formula, space group, case, functional, remark, result, expt.
SrNiCu2, R3m, -, PET-OMat-S (machine-learned potential), -, formation energy -0.07 eV per atom, -
In2SeS, P2/m, 1 + 1 superlattice, vdW-DF3-opt1, doubtful: it relaxed to a cell whose proportions differ from the given one's by over 8%, hole effective mass (harmonic mean over directions) 0.309 mₑ, -
Hg2SnGeAs2P2, C2, 1 + 1 superlattice, MACE-MPA-0 (machine-learned potential), -, formation energy 0.04 eV per atom, -
OsAl2, Pnma, -, DFT (r2SCAN), -, ρ 9.693 g/cm3; average nearest-neighbor distance 2.580 Å; lattice parameter a 5.049 Å; unit-cell parameter b 4.165 Å; lattice constant c 7.957 Å; mean nearest-neighbour (NN) distance of osmium for a coordination number of 10 2.643 Å, -
rock-salt ZnO, Fm-3m, -, PET-OMat-S (machine-learned potential), -, average volume per atom 10.2 A^3/atom, "ZnO (P63mc): volume 11.90 Å³/atom (293 K, diffraction)"
VSnO4, P-421m, 2 + 2 superlattice, DFT (PBEsol), -, B_0 216 GPa, -
SnSiO4, I41/a, -, hybrid DFT (HSE06), -, lowest photon energy hν with α ≥ 10 μm⁻¹ 5.354 eV; power reflection coefficient at 589 nm 9.699 %; RI at 589 nm 1.905; optical constant k at λ = 589 nm 0.000; RI at 193 nm 2.127; optical constant k at λ = 193 nm 0.402, -
Hf2Ti2Te3Se3, Pm, 1 + 1 superlattice, hybrid DFT (HSE06), -, calculated bandgap energy 0.00 eV, -
Ta6RhSb, Pm-3, "SL with (m, n) = (1, 1)", r2SCAN+SOC, -, average DOS within approximately ±0.4 eV of the Fermi level 0.957 states/eV per atom, -
Ta5Nb5Ru2, P2/m, 1 + 1 superlattice, PET-OMAD-S (machine-learned potential), -, formation energy -0.15 eV per atom, -
Ti4GaCuZn6, P2/c, "SL with (m, n) = (2, 2)", DFT (PBEsol), -, formation energy -0.24 eV per atom, -
Ta2WMn, P4/mmm, -, revTPSS, doubtful: it includes the strain energy of another functional's geometry, formation energy -0.14 eV per atom, -